Calculated properties

Task: estimate the SevenNet-l3i5 (machine-learned potential) result for a neutral Sc-on-Al antisite (site 2 of 2) in ScGa3Al2N6 (P3m1) (36-atom cell, from the pure elements).
Answer: energy of formation -0.51 eV

Q: What does LDA give for NbWS2Te2 (P3m1) (remark: doubtful)?
A: The N(E) within ~0.4 eV of EF is 0.465 states/eV per atom.

Q: What does r2SCAN give for an O atom occupying a N lattice site (next to 1 Hf and 5 Ti) in HfTi3N4 (Cmmm, no. 65) (12.5% O doping)?
A: The lattice parameter a is 6.118 angstrom, the unit-cell parameter b is 8.648 angstrom, the c is 3.070 angstrom, the ⟨dNN⟩ (dopant site, 6-fold coordination) is 2.269 angstrom and the atomic volume change ΔΩ/Ω0 is 0.694 %.

In the lab, SnO2 (P42/mnm) shows an electron affinity of 5 eV.
Task: estimate the PBE result for the (100) surface of rutile SnO2 (P42/mnm) (12.1 Å film).
Answer: electron affinity χ 6.62 eV

Q: What does HSE06@PBE give for GaAl5N6(10-10) (P31m, no. 157) (film 9.4 angstroms in thickness)?
A: The calculated band-gap energy is 4.03 eV.

Experiment gives ZrTiO4 (alloy, Pbcn) a band gap of 3.65 eV (diffuse reflectance at room temperature).
Task: estimate the PBEsol result for zirconium titanate (P21/m, no. 11).
Answer: calculated band-gap energy 2.78 eV

Task: estimate the r2SCAN result for GaAlAsP (Cm).
Answer: excess enthalpy over a mechanical mixture of Cm GaAlAs2 and Cm GaAlP2 2.200 meV atom⁻¹

Q: What does PBEsol give for the (001) surface of rutile-type PdF2 (P42/mnm) (8.7 Å film)?
A: The electron work function is 5.47 eV.

As measured, TaS2 (P63/mmc) has a work function of 5.6 eV.
Q: What does r2SCAN+rVV10 give for a sheet of TaS2 (R-3m) (2 layers)?
A: The electron work function is 5.16 eV.

Q: What does PET-OMAD-S (machine-learned potential) give for SnGe2N4 (P21/m, no. 11)?
A: The B0 is 157 GPa.

Task: estimate the rev-vdW-DF2 result for SnGeS2 (Pmn21).
Answer: lattice parameter a 3.850 angstrom, unit-cell parameter b 10.92 angstrom and c 4.331 angstrom

Task: estimate the PBE+D3(BJ) result for TaSTe (R3m, no. 160).
Answer: lattice parameter a 3.467 angstrom, c 18.96 angstrom, volumetric mass density 8.595 g/cm3, mean nearest-neighbour distance 2.574 angstrom and avg. interlayer spacing 6.322 angstrom